Computed values

Q: What does PBEsol give for TiIrSi (space group Pnma) (+1.2% uniaxial strain along [010])?
A: The unit-cell parameter a is 6.185 Å, the lattice constant b is 3.891 Å, the lattice constant c is 7.159 Å, the mass density is 10.34 g/cm^3, the mean nearest-neighbor separation is 2.471 Å and the min. Si–1NN distance is 2.373 Å.

Q: What does PBE+U give for CrBiSr2O5 (space group Ima2, #46)?
A: The unit-cell parameter a is 15.70 Å, the lattice constant b is 6.260 Å and the lattice constant c is 6.424 Å.

In the lab, GeBi2Te4 (R-3m) shows a = 4.318, c = 41.217 Å (300 K, powder XRD) and a density of 7.54 g/cm³ (hexagonal, experimental density).
Task: estimate the rVV10 result for GeBi2Te4 (space group R-3m, #166).
Answer: unit-cell parameter a 4.434 Å, lattice constant c 41.84 Å, mass density 7.001 g/cm^3, mean nearest-neighbor separation 3.092 Å, min. Ge–1NN distance 3.069 Å and longest Ge bond length in the first coordination shell 3.069 Å

Task: estimate the PBE result for NiCoSrBaO5 (space group Pmmm, #47).
Answer: unit-cell parameter a 3.763 Å, lattice constant b 5.579 Å, lattice constant c 5.595 Å, mass density 5.975 g/cm^3, mean nearest-neighbor separation 2.065 Å and min. Sr–1NN distance 2.697 Å

Task: estimate the rev-vdW-DF2 result for HfMnO2Br2 (space group Pmm2, #25) (+1.2% [010] uniaxial strain).
Answer: unit-cell parameter a 3.563 Å, lattice constant b 4.014 Å, lattice constant c 8.555 Å, mass density 5.772 g/cm^3, mean nearest-neighbor separation 2.262 Å and min. Mn–1NN distance 2.191 Å

Q: What does PBEsol give for NiTiSi2 (space group P4/mmm, #123) ((001) biaxial strain, ε = +2%)?
A: The unit-cell parameter a is 3.852 Å, the lattice constant c is 3.441 Å, the mass density is 5.293 g/cm^3, the mean nearest-neighbor separation is 2.583 Å, the min. Si–1NN distance is 2.583 Å and the longest Si bond length in the first coordination shell is 2.724 Å.

Task: estimate the PBE result for ordered TaW1.5Mo0.5N3 (space group P3m1, #156) ((11-20) biaxial strain, ε = +1%).
Answer: unit-cell parameter a 3.027 Å, lattice constant c 19.01 Å, mass density 12.18 g/cm^3, mean nearest-neighbor separation 1.996 Å, min. W–1NN distance 1.973 Å and longest W bond length in the first coordination shell 2.114 Å

Measurements on Fe6ScGe6 (P6/mmm) find a = 5.069, c = 8.077 Å (HfFe6Ge6 type).
Q: What does PBE give for Fe6ScGe6 (space group P6/mmm, #191)?
A: The unit-cell parameter a is 5.044 Å and the lattice constant c is 8.084 Å.